Computed values

Within optB88-vdW, the point defect Mg_{Sn} in Sn2Ru (I4/mcm) (1 in 16) (remark: doubtful: it includes the strain energy of another functional's geometry) is found to have a ΔE_sub of -0.22 eV. CoMo5Ta6 (Immm) was studied in PET-OMat-S (machine-learned potential), where its incompressibility equals 219 GPa. The point defect Fe_{Ga} (site 2 of 2) in ordered Sc0.375Ga0.25Al0.375N (P3m1) (1 in 6) was studied in PBEsol+SOC, where its total magnetic moment per cell equals 4.995 μB, its maximum atom-resolved spin moment equals 3.743 μB and its maximum absolute m_orb over all atomic sites equals 0.022 μB. Within PBEsol, the point defect Mn_{Cr} in Hf2Cr2C3 (P-1) (1 in 10) is found to have a near-Fermi-level density of states (DOS, window half-width ≈ 0.4 eV) of 0.567 states/eV per atom, a spin polarization around the Fermi energy of -0.49 %, a total magnetic moment per cell of 0.578 μB and a maximum atom-resolved spin moment of 0.512 μB. Within r2SCAN, VMn2Ga (Fm-3m) (remark: doubtful) is found to have a computed energy gap of 0.00 eV. The point defect V_{Nb}⁰ in GaNbZr (P4/nmm) (24-atom cell) was studied in r2SCAN, where its average outward displacement of the defect's nearest neighbors equals -0.035 angstrom and its largest displacement magnitude among host-lattice atoms equals 0.133 angstrom. Within r2SCAN+SOC, RhNb2 (I4/mcm) is found to have a near-Fermi-level density of states (DOS, window half-width ≈ 0.2 eV) of 0.779 states/eV per atom. Within SCAN, the point defect Na_{Ta} (12-fold site) in Ta3B2 (P4/mbm) (1 in 18) is found to have a near-Fermi-level density of states (DOS, window half-width ≈ 0.4 eV) of 0.303 states/eV per atom. Within HSE06, PtIr2Fe(100) (I-4m2) (3.8 Å film) is found to have a workfunction of 5.00 eV. Cr3V3Ge2(10-10) (R32) (5.6 Å film) was studied in r2SCAN (remark: doubtful), where its near-Fermi-level density of states (DOS, window half-width ≈ 0.2 eV) equals 0.660 states/eV per atom, its spin polarization around the Fermi energy equals -11.15 % and its maximum atom-resolved spin moment equals 3.368 μB. Within HISS, the point defect Al_{Mo} in Ga2Mo2C (P6_3/mmc) (8.33% Al) is found to have a near-Fermi-level density of states (DOS, window half-width ≈ 0.4 eV) of 0.273 states/eV per atom. Within SOGGA, the (10-10) surface of Sr2CaAg3 (P-3m1) (13.9 Å film) is found to have a near-Fermi-level density of states (DOS, window half-width ≈ 0.2 eV) of 0.797 states/eV per atom. Within PBEsol, the point defect V_{Zr}⁰ (next to 3 C and 3 N) in ordered Hf1.5Zr1.5C2N (P-3m1) (36-atom cell) is found to have a near-Fermi-level density of states (DOS, window half-width ≈ 0.4 eV) of 0.180 states/eV per atom. The (10-10) surface of La2Pd6Al (P-3m1) (9.9 Å film) was studied in HSE06, where its workfunction equals 3.13 eV. Within mBEEF, Al3PdSr(100) (I4mm) (8.7 Å film) (remark: doubtful: it includes the strain energy of another functional's geometry) is found to have a surface formation energy of 1.02 J m⁻². The point defect Cl_{S} in ordered AgInS0.5Se1.5 (C2) (1 in 4) was studied in optPBE-vdW (remark: doubtful: it includes the strain energy of another functional's geometry), where its ΔE_sub equals 0.11 eV. Si substituting for P (next to 1 La, 2 Sc and 3 Y) in LaY2ScP4 (P2/m) (1 in 16) was studied in HSE06, where its ΔE_sub equals 2.88 eV. The point defect V_{La}⁰ (site 2 of 2) in Pt2La3Si4 (C2/m) (27-atom cell) was studied in PBEsol, where its near-Fermi-level density of states (DOS, window half-width ≈ 0.4 eV) equals 0.609 states/eV per atom. Within HSE06, NaCl-type CeSb (remark: doubtful: it includes the strain energy of another functional's geometry) is found to have a formation energy of -1.79 eV atom⁻¹. In the lab, it shows a formation enthalpy of -252 kJ/mol (calorimetry). A (110)-oriented film of ZnRh (about 10 Å thick, with Ag for the outermost Rh) was studied in LDA, where its workfunction equals 4.82 eV. The point defect Zn_{Nb} in Nb (Im-3m) (1 in 32) was studied in HSE06, where its ΔE_sub equals 0.00 eV. Within SevenNet-l3i5 (machine-learned potential), Mg6CoNiAu4 (I4/mmm) is found to have a V/N of 16.9 Å³/atom. Within MACE-MPA-0 (machine-learned potential), the (100) surface of YPt2Cu2 (I4/mmm) (3.7 Å film) is found to have a surface formation energy of 1.19 J m⁻². Within r2SCAN+rVV10, Ni substituting for Mn in θ-MnN (I4/mmm) (1 in 16) is found to have a ΔE_sub of 1.75 eV. ordered Sc0.5In0.5N (Pmc2_1) was studied in PET-OMAD-S (machine-learned potential), where its modulus of rigidity (Hill average) equals 42.18 GPa, its polycrystalline Young's modulus (Hill) equals 114.7 GPa, its Poisson's ratio νH in the Hill approximation equals 0.360, its polycrystalline P-wave velocity equals 6.043 km s⁻¹, its polycrystalline transverse sound velocity equals 2.829 km s⁻¹ and its Debye temperature ΘD from the average sound velocity equals 386.3 K. Cu4Pd (C2/m) was studied in MEAM (force field), where its V/N equals 12.0 Å³/atom. In the lab, Cu4Pd (P42/m) shows a volume of 12.44 Å³/atom (diffraction). Within r2SCAN, PbSbO2I (P21/m) is found to have a V/N of 24.7 Å³/atom. Within LDA, the (100) surface of U2Fe2Sn (P4/mbm) (3.6 Å film) is found to have a workfunction of 3.34 eV. Within rVV10, the point defect V_{Se}⁰ (site 2 of 3) in SnHf4S7Se3 (P3m1) (45-atom cell, from the pure elements) is found to have an E_form of 3.32 eV. The point defect Hg_{S}⁰ (next to 3 Cd and 1 Hg) in ordered Cd0.875Hg0.125S0.25Se0.75 (P3m1) (32-atom cell, from the pure elements) was studied in r2SCAN, where its E_form equals 3.40 eV. Within LDA, a neutral Cu vacancy in CaCu2Al (P63/mmc) (32-atom cell) is found to have a near-Fermi-level density of states (DOS, window half-width ≈ 0.4 eV) of 0.475 states/eV per atom. Within PET-OMAD-S+D3(BJ) (machine-learned potential), Al2Ga2NP3(010) (Cm) (7.3 Å film) is found to have a surface formation energy of 1.14 J m⁻².